Simulation summary

In₂NP (No. 156)
functional: PET-MAD-S 1.6 (machine-learned potential)
remark: without LO-TO splitting
highest phonon wavenumber at q = 0 (without LO–TO splitting): 550 cm⁻¹

NiCu (No. 141)
functional: r2SCAN
atomic volume: 10.9 Å3/atom

Sr₃In₂SnGe (No. 44)
functional: r2SCAN
E_f: -0.66 eV per atom

ordered Sn₀.₅Ge₀.₂₅Si₀.₂₅ (No. 24)
functional: HISS
remark: doubtful
average electron effective mass: 0.04 m0

tetrataenite (NiFe)
functional: vdW-DF2
remark: doubtful
⟨v_F⟩: 4.194 10⁵ m/s

Ba₂SrBi₂ (No. 164)
functional: r2SCAN
reciprocal of the direction-averaged inverse hole effective mass: 0.224 m0

Pd3Sn (I4/mmm)
functional: r2SCAN
in-plane ρ_0 × λ (⊥ c): 13.45 10⁻¹⁶ Ω m²
ρ_0 × λ (∥ c): 8.064 10⁻¹⁶ Ω m²

FeNi4 (Immm), -1.5% biaxial strain in the (100) plane
functional: r2SCAN
frequency of the lowest Γ-point optical mode (negative values denote imaginary frequencies): 131.9 cm⁻¹

Ca2SiTe4 (I-42m)
functional: HSE06
computed E_g (direct): 2.284 eV

SrTiF₆ (No. 166), under biaxial strain of -0.75% in the (0001) plane
functional: r2SCAN
static dielectric constant: 14.0

NiPt5Fe2 (I4/mmm), -3.6% biaxial strain in the (001) plane
functional: HSE06
computed VBM–CBM gap: 0.00 eV

GaAl₂N₃ (No. 71), -2.4% strain along [010], no Poisson relaxation
functional: r2SCAN
avg. NN distance r_NN: 2.002 Å
minimum distance from Al to its nearest neighbors: 2.002 Å
distance from Al to its farthest first-shell neighbor: 2.056 Å

Ag₂HfCl₆ (No. 148)
functional: PBEsol
E_f: -1.24 eV per atom

LaY₂Cu (No. 99)
functional: WC
remark: doubtful
⟨v_F⟩: 2.655 10⁵ m/s

Na₂GaAlO₄ (No. 82)
functional: PET-MAD-S 1.6 (machine-learned potential)
atomic volume: 12.5 Å3/atom

Mg6Zr2NbPb3 (C2/m)
functional: r2SCAN+rVV10
atomic volume: 21.2 Å3/atom

Ca2Rh3 (Immm)
functional: PET-OMat-S (machine-learned potential)
bulk modulus B_0: 87 GPa

SnGe (Cm)
functional: SCAN+rVV10
density of electronic states g(E) within roughly 0.4 eV on either side of the Fermi level: 0.056 states/eV per atom

ordered Zn₀.₅Hg₀.₅Te (No. 156), under biaxial strain of -3% in the (112̄0) plane
functional: r2SCAN+SOC
atomic volume: 30.9 Å3/atom

KIrSe₂ (No. 164)
functional: SevenNet-l3i5 (machine-learned potential)
G_H: 24.01 GPa
Hill Young's modulus E_H: 63.23 GPa
elastic stiffness coefficient c11: 94.85 GPa
elastic stiffness coefficient c12: 39.04 GPa
elastic stiffness coefficient c13: 36.49 GPa
elastic stiffness coefficient c33: 104.1 GPa

Ga₃NSb₂ (No. 22)
functional: HSE06
density of electronic states g(E) within roughly 0.4 eV on either side of the Fermi level: 0.132 states/eV per atom

NbS (No. 187), under biaxial strain of -2% in the (101̄0) plane
functional: HSE06
density of electronic states g(E) within roughly 0.2 eV on either side of the Fermi level: 0.481 states/eV per atom
⟨v_F⟩: 6.981 10⁵ m/s
ΔE vs. the undeformed cell: 13.91 meV atom⁻¹
average in-plane stress (σ_xx + σ_yy)/2 (tensile > 0): -8.190 GPa

BiInS₃ (No. 148)
functional: PBEsol
ε_∞ (isotropic average): 11.49
polarization-averaged long-wavelength refractive index: 3.390

zinc blende LuN
functional: AM05
atomic volume: 16.3 Å3/atom
measured: LuN (Fm-3m): volume 13.53 Å³/atom (diffraction)